Computed values

orthorhombic BiNS$_2$F$_6$ (Cmmm, #65), +0.75% shear strain between [100] and [010]
functional: HSE06+D3
remark: doubtful
hole conductivity effective mass (directional harmonic mean): 1.508 m0

Mg4SnS2Se3 (R-3m)
functional: r²SCAN
hole conductivity effective mass (directional harmonic mean): 0.824 m0

scheelite-type yttrium orthovanadate (I4$_1$/a, #88)
functional: GGA-PBEsol
hole conductivity effective mass (directional harmonic mean): 2.104 m0

InO (Immm)
functional: mBJ
hole conductivity effective mass (directional harmonic mean): 0.394 m0

rhombohedral InCs$_3$F$_4$ (R3m, #160)
functional: r²SCAN
hole conductivity effective mass (directional harmonic mean): 3.765 m0

monoclinic ZnAg$_2$SiSSe$_3$ (Cm, #8)
functional: LDA
remark: doubtful
hole conductivity effective mass (directional harmonic mean): 0.701 m0

PbB2Se4 (I422)
functional: TASK
hole conductivity effective mass (directional harmonic mean): 0.488 m0

monoclinic UCa$_2$Sb$_2$O$_{10}$ (C2/m, #12)
functional: GGA-PBEsol
hole conductivity effective mass (directional harmonic mean): 2.037 m0

Cs2InSb (P21/m), +0.5% uniaxial strain along [010]
functional: AM05
hole conductivity effective mass (directional harmonic mean): 0.968 m0
ΔE vs. the undeformed cell: 0.094 meV atom⁻¹
tension-positive uniaxial stress: 0.122 GPa

orthorhombic CH$_3$Cl$_3$Sn (Pnma, #62), at 4 GPa
functional: LDA
hole conductivity effective mass (directional harmonic mean): 1.411 m0

orthorhombic Au$_2$TlKI$_4$ (I222, #23), -3.6% biaxial strain in the (010) plane
functional: GGA-PBEsol
remark: doubtful: two programs disagree under PBEsol
hole conductivity effective mass (directional harmonic mean): 1.556 m0

rhombohedral SnSi$_5$C$_6$ (R3, #146)
functional: WC
hole conductivity effective mass (directional harmonic mean): 0.648 m0

monoclinic Ge$_4$Se$_3$Te (Pm, #6)
functional: optPBE-vdW
hole conductivity effective mass (directional harmonic mean): 0.457 m0

monoclinic Al$_3$GaInY$_2$N$_7$ (Cm, #8)
functional: r²SCAN
remark: doubtful
hole conductivity effective mass (directional harmonic mean): 4.904 m0

rhombohedral NiPbC$_2$O$_6$ (R$\bar{3}$m, #166), at 7.5 GPa
functional: r²SCAN
hole conductivity effective mass (directional harmonic mean): 3.016 m0
maximum site-projected spin moment: 1.713 μ_B

tetragonal Sn$_2$LaKO$_6$ (P4/mmm, #123)
functional: PBEsol+D3(BJ)
remark: doubtful
hole conductivity effective mass (directional harmonic mean): 1.989 m0

C (C2/m), -0.5% uniaxial strain along [100]
functional: vdW-DF2
hole conductivity effective mass (directional harmonic mean): 0.559 m0
ΔE vs. the undeformed cell: 0.534 meV atom⁻¹
tension-positive uniaxial stress: -5.129 GPa
measured: C (diamond, Fd-3m): hole mass = 1.1 m_e (single crystal, 1e+16 carriers per cm³, 300 K, type IIb, p-type, optical)

orthorhombic C$_4$H$_6$S$_2$ (Fdd2, #43)
functional: PBEsol+D3(BJ)
remark: doubtful: it relaxed to a cell whose proportions differ from the given one's by over 8%
hole conductivity effective mass (directional harmonic mean): 3.585 m0

monoclinic BiLaKCsS$_4$ (P2/m, #10)
functional: r²SCAN
remark: doubtful
hole conductivity effective mass (directional harmonic mean): 0.915 m0

CuMoO4 (Cmcm)
functional: r²SCAN
remark: doubtful
hole conductivity effective mass (directional harmonic mean): 5.387 m0

tetragonal cesium lead tribromide, +2.4% biaxial strain in the (001) plane, other dimensions held
functional: r²SCAN
hole conductivity effective mass (directional harmonic mean): 0.244 m0
ΔE vs. the undeformed cell: 5.427 meV atom⁻¹
mean in-plane stress (negative in compression): 0.883 GPa
measured: unstrained CsPbBr3 (Pnma): hole mass = 0.26 m_e (angle-resolved photoelectron spectroscopy)

tetragonal Yb$_4$As$_2$O (I4/mmm, #139)
functional: GGA-PBEsol
remark: 4f levels left out
hole conductivity effective mass (directional harmonic mean): 0.340 m0
median energy of optical transitions: 3.679 eV

ScInS2 (P63/mmc)
functional: GGA-PBEsol
remark: doubtful: the gap is so narrow that the bands may be inverted
hole conductivity effective mass (directional harmonic mean): 0.253 m0

tetragonal AIS, -1% uniaxial strain along [110]
functional: r²SCAN
hole conductivity effective mass (directional harmonic mean): 0.358 m0
ΔE vs. the undeformed cell: 0.373 meV atom⁻¹
tension-positive uniaxial stress: -0.496 GPa

triclinic YBaLiICl$_5$ (P1, #1), on the lattice of LiBaBiICl5
functional: LDA
remark: doubtful
hole conductivity effective mass (directional harmonic mean): 3.810 m0

monoclinic Al$_4$N$_3$P (Cm, #8)
functional: LDA
hole conductivity effective mass (directional harmonic mean): 0.383 m0

tetragonal HgPbSe$_2$ (I$\bar{4}$2d, #122)
functional: vdW-DF3-opt2
hole conductivity effective mass (directional harmonic mean): 0.942 m0

CdSiO3 (P21/c), -2% uniaxial strain along [010]
functional: r²SCAN
remark: doubtful
hole conductivity effective mass (directional harmonic mean): 5.510 m0

orthorhombic CS$_2$ (carbon disulphide) (Cmce, #64), at 2 GPa
functional: LDA
hole conductivity effective mass (directional harmonic mean): 0.727 m0

Na5CuO2Te (P4/mmm)
functional: GGA-PBEsol
hole conductivity effective mass (directional harmonic mean): 1.171 m0
Voigt–Reuss–Hill shear modulus: 15.92 GPa
Young's modulus (Voigt–Reuss–Hill average): 41.46 GPa
elastic stiffness constant C$_{11}$: 63.69 GPa
elastic stiffness constant C$_{12}$: 12.58 GPa

MgZnAsH (R-3m)
functional: GGA-PBEsol
hole conductivity effective mass (directional harmonic mean): 0.715 m0

rhombohedral CdPb$_3$S$_2$Se$_2$ (R3m, #160), -0.75% biaxial strain in the (11-20) plane
functional: r2SCAN+rVV10
hole conductivity effective mass (directional harmonic mean): 0.306 m0